Calculations on Ni4PdPt (space group C2/m) (double counting: fixed, kelvin: 600) with PBEsol+DMFT at 600 K with a fixed double counting, paramagnetic yield a PM-state E$_{gap}$ (DMFT) of 0.0 eV, a DMFT quasiparticle mass enhancement m*/m$_b$ of 2.0, a DMFT Sommerfeld coefficient C$_{el}$/T per formula unit of 71.1 mJ/(mol K²), a largest long-lived local moment along one axis in paramagnetic DMFT of 0.4 Bohr magnetons and a largest DMFT instantaneous on-site magnetic moment (z component) of 1.06 Bohr magnetons.
With r²SCAN, we obtain for KCo2(PO4)2 (space group R-3) a formation energy from the elements of -2.03 eV/atom.
When Ag2Se (P212121) is measured, the density is 8 g/cm³. With r²SCAN+D4, we obtain for naumannite (silver selenide) a calculated density of 8.26 g cm⁻³, an energy relative to the most stable decomposition products of -67 meV/atom and an electronic density of states at the Fermi level N(E$_F$) of 0.02 per eV per atom.
With r²SCAN, we obtain for MnCoB4 (space group Pbam) a calculated density of 5.30 g cm⁻³, a cohesive energy per atom of 5.57 eV/atom and an electronic density of states at the Fermi level N(E$_F$) of 0.222 per eV per atom.
With HSE, we obtain for LiGaSi$_2$N$_4$ (space group Pc) a cell volume per atom of 9.9 A^3/atom.
Measurements on Cs2KBiF6 (Fm-3m) find a volume of 21.83 Å³/atom (diffraction). With r²SCAN, we obtain for elpasolite Cs2KBiF6 a cell volume per atom of 22.1 A^3/atom.
Calculations on HgPdC$_2$N$_2$ (space group Immm) with a learned potential, which relaxed it where DFT didn't yield an average atomic volume at the MLIP-relaxed geometry of 15.08 A^3/atom, a formation energy ΔE$_f$ predicted by a machine-learned interatomic potential (MLIP) for its own relaxed structure of 0.566 eV/atom and a MLIP hull distance at the MLIP-optimized geometry of 700 meV/atom.
Calculations on KBa2ScTe4 (space group Cmmm) with r²SCAN yield a magnetic moment per atom of 0.00 μ_B/atom.
With GGA-PBE, we obtain for NbVF$_6$ (space group I4/m) a cell volume per atom of 16.3 A^3/atom.
Calculations on LiCuO (space group F-43m) with HSE yield a calculated smallest valence-to-conduction band separation at the same k-point of 0.40 eV.
Experimentally, Mo3Al8 (C2/m) has a density of 5.049 g/cm³ (monoclinic, phase stable above 1403 K, X-ray). With r²SCAN, we obtain for Mo$_3$Al$_8$ (space group C2/m) a calculated density of 5.10 g cm⁻³, an energy relative to the most stable decomposition products of -22 meV/atom, a cohesive energy per atom of 4.52 eV/atom and an electronic density of states at the Fermi level N(E$_F$) of 0.04 per eV per atom.
With r²SCAN, we obtain for Ti$_2$Nb$_2$Ga (space group I4/mmm) a calculated density of 6.82 g cm⁻³, a cohesive energy per atom of 5.16 eV/atom and an electronic density of states at the Fermi level N(E$_F$) of 0.737 per eV per atom.
Experimentally, Ni2SbTe2 (P63/mmc) has a volume of 20.63 Å³/atom (diffraction). With r²SCAN+rVV10, we obtain for Ni$_2$SbTe$_2$ (space group P6$_3$/mmc) a cell volume per atom of 20.8 A^3/atom.
Calculations on GeH4 (space group I41) with r²SCAN+rVV10 yield a formation energy from the elements of 0.18 eV/atom.
In experiments on MnSe (F-43m), the band gap is 3.4 eV (film). Calculations on zinc-blende manganese selenide (space group F-43m) with HSE yield a calculated smallest valence-to-conduction band separation at the same k-point of 3.26 eV.
Calculations on AgPtF$_6$ (space group C2/c) with r²SCAN yield a calculated density of 6.28 g cm⁻³ and a cohesive energy per atom of 3.20 eV/atom.